NbGaC<sub>2</sub>(11-20) surface in P-3m1, 5.3-Å-thick slab / DFT-PBE / work function φ: 4.54 eV
thortveitite-type In<sub>2</sub>Ge<sub>2</sub>O<sub>7</sub>(110) surface, 10.6-Å-thick slab / DFT-PBE / calculated VBM–CBM gap: 1.51 eV [experiment: bulk In2Ge2O7 (C2/m): band gap = 4.43 eV]
ordered Mg<sub>0.25</sub>Zn<sub>0.75</sub>O(010) surface in Amm2, 11.7-Å-thick slab / PET-OMAD-S (machine-learned potential) / E<sub>surf</sub>: 2.82 J m⁻²
TiSi(010) surface in Cmmm, 4.2-Å-thick slab / DFT-PBEsol / DOS near E<sub>F</sub> (about ±0.2 eV): 0.536 states/eV per atom
K<sub>3</sub>P(0001) surface in P6<sub>3</sub>/mmc, 19.4-Å-thick slab / DFT-r2SCAN (remark: doubtful: it includes the strain energy of another functional's geometry) / E<sub>surf</sub>: 0.19 J m⁻²
PtCu<sub>3</sub> in C2/m / MEAM (force field) / V/N: 12.8 Å³/atom
Ga3PAsSb in P3m1 / PET-OMat-S (machine-learned potential) / V/N: 24.8 Å³/atom
ordered Ta<sub>0.5</sub>Nb<sub>0.5</sub>C(11-20) surface in R-3m, 7.9-Å-thick slab / DFT-PBEsol / DOS near E<sub>F</sub> (about ±0.2 eV): 0.487 states/eV per atom
Y<sub>3</sub>InN<sub>4</sub> in R-3m, substitutional Zr on the Y site (Zr<sub>Y</sub>) (site 1 of 2), 1 of 12 replaced / MACE-MPA-0+D3(BJ) (machine-learned potential) / substitution energy: 0.04 eV
CdHg<sub>2</sub>STe<sub>2</sub>(11-20) surface in P3m1, 6.8-Å-thick slab / DFT-PBE / E<sub>surf</sub>: 0.14 J m⁻²
R8 Ge in R-3, neutral Ge vacancy (site 1 of 2), under +1% of biaxial strain in the (0001) plane, 32-atom cell / GFN1-xTB (tight binding) / DOS near E<sub>F</sub> (about ±0.4 eV): 0.279 states/eV per atom
ordered Sb<sub>2</sub>Se<sub>1.5</sub>S<sub>1.5</sub> in P2/m / PBE+D3 (remark: doubtful: it includes the strain energy of another functional's geometry) / formation energy: -0.36 eV per atom
TiTaSi<sub>4</sub> in F222 / PET-MAD-S 1.6 (machine-learned potential) / formation energy: -0.51 eV per atom
Fe<sub>3</sub>AlH in Pm-3m, neutral Fe-site vacancy (V<sub>Fe</sub>), relative to the pure elements, supercell of 40 atoms / MACE-MPA-0 (machine-learned potential) / defect formation enthalpy ΔH<sub>f</sub>: 1.10 eV
YTaO<sub>4</sub>(001) surface in P2<sub>1</sub>, 10.6-Å-thick slab / MACE-MPA-0+D3(BJ) (machine-learned potential) / E<sub>surf</sub>: 2.15 J m⁻²
WNbV<sub>2</sub>O<sub>8</sub> in Pmmm / DFT-PBE / formation energy: -2.28 eV per atom
EuF<sub>2</sub>(111) surface in Fm-3m, 6.6-Å-thick slab / DFT-PBEsol / highest spin moment of any atom: 6.658 μB
NaMo3Se3 in P63/m, (0001) surface, 9.0 Å film / DFT-PBE / E<sub>surf</sub>: 0.90 J m⁻²
Pb4Se3Te in C2/m, (100) surface, 21.4 Å film / HSEsol / IP: 5.41 eV
Hg<sub>2</sub>Sb<sub>2</sub>Se<sub>5</sub>S, two-dimensional crystal / PBEsol+D3 / IP: 5.51 eV
Ti<sub>2</sub>CrSi<sub>6</sub>(001) surface in C222, 6.4-Å-thick slab / PET-OMat-S (machine-learned potential) / E<sub>surf</sub>: 1.68 J m⁻²
α-GeS, two-dimensional crystal, 3 layers thick / rev-vdW-DF2 / IP: 5.10 eV [experiment: GeS (orthorhombic layered, Pnma): ionisation energy = 5.74 eV (XPS)]
CrNi<sub>3</sub>(11-20) surface in P-6m2, 4.9-Å-thick slab / SevenNet-l3i5 (machine-learned potential) / E<sub>surf</sub>: 2.55 J m⁻²
TiTaSi<sub>2</sub> in R-3m, neutral Ti-on-Ta antisite defect (Ti<sub>Ta</sub>), 28-atom supercell / DFT-PBE / DOS near E<sub>F</sub> (about ±0.4 eV): 0.546 states/eV per atom